Simulation summary

YBrClI [P-1], +0.5% uniaxial deformation along [010] / r²SCAN+rVV10 / computed minimum direct band gap: 3.035 eV
C<sub>5</sub>FeO<sub>5</sub> [C2/c], under 1 GPa pressure / HSE06+D3 / computed minimum direct band gap: 4.862 eV
TiVN<sub>2</sub> [C2/m], -0.75% uniaxial deformation along [001] / r²SCAN / maximum first-shell Ti–neighbour separation r<sub>max</sub>: 2.128 Å / average lateral strain: 0.186 %
SnAt2 [R-3m] / rVV10 / harmonic mean of the directional hole effective masses: 0.334 m₀ / polycrystalline shear modulus in the Voigt-Reuss-Hill approximation: 7.51 GPa / polycrystalline Young's modulus (Hill): 19.79 GPa / C<sub>11</sub>: 28.56 GPa / C<sub>12</sub>: 12.86 GPa
CsPbBr3 [Amm2] / PET-OMat-S (machine-learned potential) (remark: doubtful) / E − E(Pm-3m): -13.77 meV per atom
hexagonal Li<sub>3</sub>Sb [P6<sub>3</sub>/mmc], +3.6% (0001) biaxial strain / GGA-PBEsol / volume: 20.7 Å³/atom; vs measured: unstrained Li3Sb (P63/mmc): volume 19.88 Å³/atom (diffraction)
NiPd<sub>2</sub>Co [I4/mmm] / DFT-LDA / K<sub>MCA</sub> (> 0 for an easy axis): 0.102 MJ/m³ / orbital magnetic moment μ<sub>L</sub> of the most magnetic species: 0.108 μB / Poisson's ratio (Hill): 0.309 / polycrystalline longitudinal sound velocity: 5.762 km/s / polycrystalline transverse sound velocity: 3.028 km/s / Θ<sub>D</sub> (elastic): 437.2 K
NaAuO<sub>2</sub> [C2/m] / MACE-MPA-0 (machine-learned potential) / formation energy from the elements: -0.90 eV per atom
SnGeSeTe [Pm], +3% (001) biaxial strain / rev-vdW-DF2 / energy relative to the unstrained structure: 9.910 meV per atom / mean in-plane stress σ<sub>∥</sub> (positive = tensile): 1.834 GPa
Y<sub>5</sub>Ga<sub>3</sub>N<sub>8</sub> [C222], at the lattice parameters of Sc<sub>5</sub>Ga<sub>3</sub>N<sub>8</sub> / HSE / computed E<sub>gap</sub>: 1.81 eV
TaP [Cmcm] / DFT-LDA / computed E<sub>gap</sub>: 0.00 eV; vs measured: TaP (I41md): band gap 0 eV (metallic, no gap)
Li<sub>2</sub>Co<sub>2</sub>TeO<sub>6</sub> [C2/m] / PBE+U / length of lattice vector a: 5.362 Å / lattice constant b: 9.043 Å / lattice constant c: 5.246 Å / angle between the a and c axes of the conventional cell: 109.9 degrees